Calculated properties

Experimentally, GaTe (P63/mmc) has a smallest direct gap of 1.45 eV (film, optical transmission). With HSE06+D3(BJ), we obtain for hexagonal GaTe (under an applied pressure of 8 GPa) (remark: doubtful) a computed minimum direct band gap of 1.979 eV.
With r2SCAN+D3(BJ), we obtain for C$_{10}$H$_{6}$Cl$_{2}$N$_{2}$O$_{4}$ (P$\bar{1}$, No. 2) a computed minimum direct band gap of 1.583 eV.
Calculations on SrGa2AsPO7 (R3) with HSE06 hybrid DFT yield a computed minimum direct band gap of 5.025 eV.
Calculations on AuAgCl$_{4}$ (C2/m, No. 12) (+4.5% uniaxial strain parallel to [001]) with evGW0@r2SCAN yield a computed minimum direct band gap of 3.506 eV.
Calculations on Mo$_{3}$SSe$_{5}$ (Cm, No. 8) (biaxial ε$_{∥}$ = +0.75%, (001) plane) with GFN1-xTB (tight binding) yield a computed minimum direct band gap of 1.472 eV.
Experiment gives Cu2SrSiS4 (P31) at ambient pressure a smallest direct gap of 3.4 eV (powder, diffuse reflectance). With mBEEF, we obtain for Cu$_{2}$SrSiS$_{4}$ (P$\bar{4}$2c, No. 112) (under an applied pressure of 4.5 GPa) a computed minimum direct band gap of 1.431 eV.
In experiments on MgSiP2 (I-42d), the band gap is 2.34 eV (chalcopyrite, UV-vis-NIR transmittance). Calculations on chalcopyrite MgSiP$_{2}$ (I$\bar{4}$2d, No. 122) with HSE06 hybrid DFT yield a computed minimum direct band gap of 2.003 eV and a directionally averaged hole effective mass (harmonic mean) of 0.355 m_e.
With DFT (PBEsol), we obtain for Na2MgCdF6 (R3) a computed minimum direct band gap of 4.249 eV.
Calculations on Ca$_{2}$Sr$_{2}$Sb$_{2}$Se (I4/mmm, No. 139) with HSE06 hybrid DFT yield a computed minimum direct band gap of 1.586 eV and a directionally averaged hole effective mass (harmonic mean) of 0.334 m_e.
With HSE06+D3(BJ), we obtain for TiZrHf$_{4}$S$_{2}$Se$_{10}$ (P1, No. 1) (biaxial ε$_{∥}$ = +1%, (001) plane) a computed minimum direct band gap of 1.076 eV.
Calculations on Al$_{4}$Ga$_{3}$InN$_{8}$ (P3m1, No. 156) with DFT (PBEsol) yield a computed minimum direct band gap of 1.323 eV.
With TASK, we obtain for Cd$_{4}$MgTe$_{5}$ (R3m, No. 160) a computed minimum direct band gap of 2.155 eV.